DFT results

At the HSE06@PBE level, Ga5AlP2As4 (R3) shows a calculated smallest direct gap of 1.610 eV.
At the r2SCAN meta-GGA level, Cs3Rb5O4 (R3m) shows a calculated smallest direct gap of 0.863 eV.
According to B3PW91, wurtzite LiBr (P63mc) (-4.5% uniaxial strain along [1-100]) has a calculated smallest direct gap of 6.580 eV. In experiments on unstrained LiBr (Fm-3m), the band gap is 7.9 eV.
At the mBJ level, Mg2TiGeO6 (R3) shows a calculated smallest direct gap of 4.447 eV.
According to PBE0@PBE, In3P2As (P3m1) (P3m1 order with 17% unlike pairs) has a calculated smallest direct gap of 1.674 eV.
According to GW (G0W0@LDA), RbNaHI (P4mm) (uniaxially strained by +1% along [001]) has a calculated smallest direct gap of 5.641 eV.
At the PBE+D3(BJ) level, W2SSe3 (P3m1) shows a calculated smallest direct gap of 1.267 eV.
According to DFT-LDA, Ga7P4As3 (R3) (+0.5% isotropic strain within the (0001) plane) has a calculated smallest direct gap of 1.019 eV.
According to PW91, BaCaSn2O6 (P4/mmm) (on the lattice of SrCaSn2O6) has a calculated smallest direct gap of 2.007 eV.
At the PW91 level, ScBiAl2O6 (R32) shows a calculated smallest direct gap of 2.527 eV.
According to PBE0, Ga3PAs2 (I-4m2) has a calculated smallest direct gap of 2.031 eV.
According to HSE06@PBE, Ba2Hf2N3Cl3 (P-4m2) has a calculated smallest direct gap of 1.455 eV.
According to GW (G0W0@PBE), rocksalt NaF (Fm-3m) has a calculated smallest direct gap of 11.10 eV. When NaF (Fm-3m) is measured, the band gap is 11.6 eV (NaCl structure).
According to HSE06 hybrid DFT, AlN (P63/mmc) (started as NiAs type) has a calculated smallest direct gap of 6.525 eV. Experiment gives AlN (F-43m) a smallest direct gap of 5.93 eV (film, spectroscopic ellipsometry).
At the HSE06@PBE level, Mg5ZnO6 (Cmmm) (at 7.5 GPa) shows a calculated smallest direct gap of 6.029 eV.
According to HSE06@PBE, a two-dimensional (2D) nanosheet of BiAsSTe2 (same cell size and shape as BiSbSTe2) has a calculated smallest direct gap of 1.444 eV.
According to HSE06 hybrid DFT, CsLaCl4 (R-3m) (at 3 GPa) has a calculated smallest direct gap of 6.202 eV.
According to HSE06@PBE, Mo4S3Se5 (P3m1) (P3m1 ordered phase, 10% dissimilar pairs) has a calculated smallest direct gap of 1.563 eV.
At the HSE06 hybrid DFT level, InGaPSb (R3m) shows a calculated smallest direct gap of 0.718 eV.
At the revPBE+U level, GeTiO3 (P4mm) shows a calculated smallest direct gap of 3.280 eV.
According to TPSS, HfZrO4 (P-4m2) has a calculated smallest direct gap of 4.445 eV.
According to rev-vdW-DF2, CdZnSe2 (P3m1) has a calculated smallest direct gap of 0.469 eV. As measured, CdZnSe2 (alloy, F-43m) has a band gap of 2.1 eV (experimental value quoted from Adachi's 2009 compilation).
At the DFT (PBEsol) level, MgBiVO5 (P2_1/c) shows a calculated smallest direct gap of 3.047 eV.
According to PW91, LaIn2BO6 (R32) has a calculated smallest direct gap of 1.245 eV.